Simulation summary

Task: estimate the HSE06 result for FePO4 in P-1, triclinic.
Answer: calculated widest gap near the Fermi level 4.119 eV, calculated gap between filled and empty levels 4.119 eV and largest spin moment on one atom 4.097 μB
In the lab, FePO4 (Pnma) shows an ordered moment of 4.15 μB (for Fe, at 2 K, by neutron diffraction, on a powder).

Q: What does r²SCAN give for a neutral Cu-on-Ni antisite (site 2 of 4) in RhNi4CuAl6 in Amm2 (24-atom cell)?
A: The mean outward shift of the defect site's first shell of neighbours is 0.029 Å and the largest shift of a host atom is 0.032 Å.

Q: What does mBEEF give for a neutral vacant Mg site in GaRhMg4 in I4/mcm, tetragonal (24-atom cell)?
A: The density of states within about 0.4 eV of the Fermi level is 0.397 states/eV per atom.

Q: What does GGA-PBEsol give for Ag2Mg13 in P-1, triclinic?
A: The density of states within about 0.4 eV of the Fermi level is 0.351 states/eV per atom.

Task: estimate the HSE06 result for the Al4PAs3 (11-20) surface in P3m1, trigonal (9.9 Å film).
Answer: mean distance to the nearest neighbour 2.396 Å, distance between the film's outermost nuclei 8.422 Å and shortest distance between two atoms 2.293 Å

Q: What does r²SCAN+SOC give for a neutral Te vacancy in ZrPtSe2Te2 in P-3m1 (24-atom cell)?
A: The density of states within about 0.4 eV of the Fermi level is 0.344 states/eV per atom.

Q: What does LDA give for MnTi2S6 in C2/m, monoclinic?
A: The density of states within about 0.4 eV of the Fermi level is 0.320 states/eV per atom, the spin polarisation near the Fermi level is -21.45 % and the largest spin moment on one atom is 2.655 μB.

Q: What does PET-OMat-S (machine-learned potential) give for substitutional P on the Se site (site 1 of 2) in Pb8S5Se3 in P2/m, monoclinic (1 in 6)?
A: The substitution energy is 1.6 eV.

Task: estimate the GGA-PBEsol result for Ga2CuNi3Zr2 in P3m1, trigonal.
Answer: lowest optical phonon at the zone centre (negative if imaginary) 107.6 cm⁻¹

Q: What does GGA-PBEsol give for shandite-type Tl2Pd3S2?
A: The volume is 19 Å³/atom.

Q: What does HSE06 give for the PbCs2F6 (11-20) surface in P-3m1, trigonal (12.8 Å film)?
A: The surface energy is 0.2 J/m2.

Task: estimate the HSE06 result for AuScOSe in P21, monoclinic.
Answer: calculated widest gap near the Fermi level 2.159 eV and calculated gap between filled and empty levels 2.159 eV